Simulation summary

With HSE06 hybrid DFT, we obtain for MgBeZn2S4 (R3m) (+2.4% uniaxial strain along [1-100]) a calculated minimum direct band gap of 3.886 eV.

Calculations on AlN (aluminium nitride) (F-43m) with HSE06 hybrid DFT yield a calculated minimum direct band gap of 5.387 eV. Experimentally, AlN (F-43m) has a smallest direct gap of 5.93 eV (film, spectroscopic ellipsometry).